CsI₂ (C2/m), +4.5% [010]/[100] shear strain by r2SCAN => static relative permittivity 11
barium indium oxide (I4̄2m) by PBEsol => static relative permittivity 16
FrAgS (Cmcm) by r2SCAN => static relative permittivity 7
Ag₂PbGeS₂Se₂ (C2) by PBEsol (remark: doubtful) => static relative permittivity 31
ordered BeTe₀.₅Se₀.₅ (Cmmm) by r2SCAN => static relative permittivity 8
LiTlZrF6 (P312), +1.5% biaxial strain in the (0001) plane by r2SCAN => static relative permittivity 9
Sn2SeS3 (R-3m), +2.4% biaxial strain in the (0001) plane, other dimensions held by PBEsol (remark: doubtful) => static relative permittivity 15
InSbO₃ (Pna2₁) by r2SCAN => static relative permittivity 11
K₅AuSb₂ (R3̄m) by PBEsol (remark: doubtful) => static relative permittivity 15
β-beryllium monoxide, under biaxial strain of +4.5% in the (110) plane by PBEsol => static relative permittivity 8; vs experiment: unstrained BeO (P63mc): static permittivity 6.4 (298 K, at 10 GHz)
ordered LiGaSe₁.₅Te₀.₅ (C2), under biaxial strain of -1% in the (010) plane by r2SCAN => static relative permittivity 8
Pb₂CdS₂Se (P3̄m1) by PBEsol (remark: doubtful) => static relative permittivity 83
rock-salt strontium monoxide, under biaxial strain of -0.8% in the (001) plane by r²SCAN+D3(BJ)-ATM => static relative permittivity 16; vs experiment: unstrained SrO (Fm-3m): static permittivity 13.3 (273 K, at 2 MHz)
InRhF₆ (R3̄) by r2SCAN => static relative permittivity 5
MgSnBr₆ (R3̄), (0001) in-plane biaxial strain of +3%, no out-of-plane cell relaxation by PBEsol (remark: doubtful) => static relative permittivity 13
ilmenite-type magnesium metagermanate, uniaxial strain ∥ [0001]: -1% by r2SCAN => static relative permittivity 10; vs experiment: unstrained MgGeO3 (Pbca): static permittivity 6.8 (polycrystal, microwave dielectric measurement)
CaPtAs₂O₈ (C2/m) by PBEsol => static relative permittivity 15
Cs₃PS₃ (R3m), uniaxial [11̄00] strain of +1.5%, laterally clamped by PBEsol => static relative permittivity 10
ordered Hg₀.₂₅Zn₀.₇₅S₀.₅Se₀.₅ (Pm) by SOGGA (remark: doubtful) => static relative permittivity 12
ordered SrS₀.₂Se₀.₈ (I4/mmm), at 2 gigapascals by r2SCAN => static relative permittivity 10
InAl3O6 (R-3) by PBEsol => static relative permittivity 11
AuAlS₂ (C2/c), (001) in-plane biaxial strain of +1.5%, no out-of-plane cell relaxation by PBEsol (remark: doubtful) => static relative permittivity 14
NaAg₂InCl₆ (R3) by r2SCAN => static relative permittivity 8
KNaZnTe₂ (I4̄m2) by PBEsol (remark: doubtful) => static relative permittivity 20